Computed values

According to DFT-PBEsol, Mg<sub>2</sub>CdCaO<sub>4</sub> (#8) has a ΔH<sub>f</sub> of -2.27 eV atom⁻¹.

At the MACE-MPA-0 (machine-learned potential) level, L10 PtHg shows a ΔH<sub>f</sub> of 0.05 eV atom⁻¹.

According to HSE06@PBE, Zr<sub>3</sub>GeO<sub>8</sub> (#121) has a theoretical E<sub>g</sub>^dir of 6.125 eV.

At the DFT-PBEsol level, LaPd2Al3 (P6/mmm) shows a mean atomic volume of 18.2 Å3/atom. When it is measured, the volume is 18.51 Å³/atom (diffraction).

According to PET-MAD-S 1.6 (machine-learned potential), Li<sub>2</sub>PbPBi (#99) has a lowest zone-center optical phonon frequency (negative if imaginary) of 34.63 cm⁻¹.

At the revPBE level, VWO<sub>5</sub> (#107) shows a ΔH<sub>f</sub> of -2.01 eV atom⁻¹.

At the DFT-PBE level, Ba<sub>3</sub>ZnP<sub>2</sub>Te (#123) shows a ΔH<sub>f</sub> of -1.12 eV atom⁻¹.

At the DFT-PBE level, TaWN<sub>2</sub> (#25) (ε<sub>biax</sub> = +1.5% in the (100) plane) shows a mean atomic volume of 10.8 Å3/atom.

At the DFT-r2SCAN level, Ti<sub>3</sub>Co<sub>3</sub>GeSi<sub>2</sub> (#189) shows a density of electronic states g(E) within roughly 0.2 eV on either side of the Fermi level of 0.672 states/eV per atom.

At the MACE-MPA-0+D3(BJ) (machine-learned potential) level, Sc<sub>2</sub>Se<sub>2</sub>Te (#160) (ε<sub>biax</sub> = -1.5% in the (0001) plane) shows a mean atomic volume of 23.7 Å3/atom.

According to AM05, K<sub>6</sub>CSe (#187) (remark: doubtful) has a density of electronic states g(E) within roughly 0.2 eV on either side of the Fermi level of 0.437 states/eV per atom.

According to DFT-PBE, PNbS<sub>4</sub> (#82) (ε<sub>biax</sub> = +2% in the (001) plane) has a lowest zone-center optical phonon frequency (negative if imaginary) of 96.61 cm⁻¹.

According to DFT-PBE, Co<sub>2</sub>FeIn (#225) (using the Co<sub>2</sub>FeAl cell parameters) (remark: doubtful) has a density of electronic states g(E) within roughly 0.2 eV on either side of the Fermi level of 0.290 states/eV per atom and a spin polarization near the Fermi level of 33.76 %.

At the DFT-PBE level, Zr<sub>2</sub>CN (#164) shows a mean atomic volume of 12.6 Å3/atom.

At the DFT-r2SCAN level, SnTeO4 (Cmmm) shows a m<sub>e</sub>* of 0.42 m0.

According to SevenNet-0 (machine-learned potential), BaSeO<sub>4</sub> (#216) has a ΔH<sub>f</sub> of -1.54 eV atom⁻¹. In the lab, BaSeO4 (Pnma) shows a formation enthalpy of -280 kcal/mol (298 K).

According to revPBE, corundum-type Ti2O3 (R-3c) (remark: doubtful) has a density of electronic states g(E) within roughly 0.2 eV on either side of the Fermi level of 0.348 states/eV per atom.

At the PET-OMAD-S (machine-learned potential) level, ZrTi<sub>5</sub>N<sub>6</sub> (#12) shows a mean atomic volume of 9.7 Å3/atom.

At the DFT-PBE level, Ti<sub>2</sub>VCN<sub>2</sub> (#164) (-1.6% [0001] uniaxial strain) (remark: doubtful) shows a mean atomic volume of 9.4 Å3/atom.

At the SCAN level, MnP-type FeAs (Pnma) (+3% biaxial strain in the (001) plane) shows a max. atomic spin moment m<sub>s</sub> of 1.802 μB. Measurements on unstrained FeAs (MnP type, Pnma) find an ordered moment of 0.5 μB (for Fe, double helix magnetic order).

At the WC level, HfZrCSe (R3m) (-2.4% biaxial strain in the (0001) plane) (remark: doubtful: the smearing may have much effect on the result) shows a total density of states (TDOS) at E<sub>F</sub> of 0.309 states/eV per atom.

According to r2SCAN+D3(BJ), NaAsNI (#160) has a theoretical E<sub>g</sub>^dir of 1.153 eV.

At the DFT-r2SCAN level, Pd<sub>3</sub>Nb<sub>2</sub>Te<sub>8</sub> (#55) shows a ΔH<sub>f</sub> of -0.49 eV atom⁻¹.

At the DFT-PBEsol level, LaZrCoAu (#38) shows a lattice constant a of 4.407 Å, a unit-cell parameter b of 3.698 Å, a lattice parameter c of 10.09 Å, a density of 9.811 g/cm3 and a mean NN distance of 2.614 Å.

At the DFT-PBEsol level, Cs3ZnCl5 (I4/mcm) (+3% uniaxial strain along [110]) shows a mean atomic volume of 33.8 Å3/atom. Measurements on unstrained Cs3ZnCl5 (I4/mcm) find a volume of 34.39 Å³/atom (292 K, diffraction).

At the PET-OMat-S (machine-learned potential) level, PbHfO2S (P4/mmm) (at 6 GPa) (remark: without LO-TO splitting) shows a highest optical phonon frequency at Γ of 523 cm⁻¹.

According to DFT-HSE06, Ca<sub>2</sub>Cr<sub>2</sub>O<sub>5</sub> (#55) (remark: not the ground state) has a magnetic moment of 0.67 μB per atom.

According to PET-OMAD-S (machine-learned potential), SrPbTi<sub>2</sub>O<sub>6</sub> (#121) (ε<sub>biax</sub> = -1% in the (001) plane) has a mean atomic volume of 11.8 Å3/atom.

According to DFT-PBEsol, alpha-Ta<sub>5</sub>Si<sub>3</sub> (#140) (relaxed from I4/mcm) has a density of 13.15 g/cm3, a mean NN distance of 2.550 Å, a lattice constant a of 6.502 Å, a lattice parameter c of 11.82 Å and a minimum pair distance r<sub>min</sub> around Ta sites of 2.549 Å. Experiment gives it a density of 13.06 g/cm³ (X-ray) and a = 9.88, c = 5.06 Å (β, W5Si3 type).

At the Tersoff (force field) level, α-cristobalite SiO<sub>2</sub> (+1% [001] uniaxial strain) shows a lowest zone-center optical phonon frequency (negative if imaginary) of -28.02 cm⁻¹.

At the DFT-PBE level, a sheet of NbS2 (on the lattice of VS2) (remark: without LO-TO splitting) shows a highest optical phonon frequency at Γ of 418 cm⁻¹.

According to DFT-r2SCAN, CsCl-type TiRu (at 6 gigapascals) has a density of electronic states g(E) within roughly 0.2 eV on either side of the Fermi level of 0.233 states/eV per atom and a mean magnitude of the group velocity on the Fermi surface of 7.195 10⁵ m/s.